First-principles data

We ran DFT-r2SCAN on beta-molybdenum digermanide (-0.5% equibiaxial strain in (001)) and found that its volume is 14.9 Å³/atom. When unstrained MoGe2 (Pnma) is measured, the volume is 15.65 Å³/atom (diffraction).
We ran SCAN on Zn₂Cd₂S₃Se (P3m1) and found that its calculated band gap is 1.58 eV.
When Ti₂N₂O (Cmc2₁) is calculated with DFT-PBE, the lowest optical phonon at the zone centre (negative if imaginary) is 113.6 cm⁻¹.
When fcc silver is calculated with DFT-PBE (remark: doubtful: it includes the strain energy of another functional's geometry), the energy relative to the P63/mmc structure is 2.13 meV/atom.
We ran PET-OMat-S (machine-learned potential) on Hf3P2S3 (P-62m) and found that its elastic constant C11 is 231.6 GPa, its elastic constant C12 is 111.4 GPa, its elastic constant C13 is 31.00 GPa, its elastic constant C33 is 152.2 GPa and its elastic constant C44 is -32.85 GPa.
We ran optB88-vdW on NbGaCs₄Br₁₂ (R3̄m) (at the lattice parameters of Cs₄InNbBr₁₂) and found that its calculated band gap is 0.18 eV.
We ran DFT-PBEsol on BiAu₂ (P6₃/mmc) (P = 1.5 GPa) and found that its lattice constant a is 5.039 Å, its lattice constant c is 5.739 Å, its density is 15.87 g/cm³, its mean distance to the nearest neighbour is 2.870 Å, its shortest distance from Au to its first shell of neighbours is 2.870 Å and its longest distance from Au to its first shell of neighbours is 3.244 Å. Experimentally, BiAu2 (maldonite, Fd-3m) at ambient pressure has a density of 15.6 g/cm³.
We ran DFT-r2SCAN on Al₂GaAsSb₂ (P3m1) (-0.75% equibiaxial strain in (0001)) and found that its volume is 26.6 Å³/atom.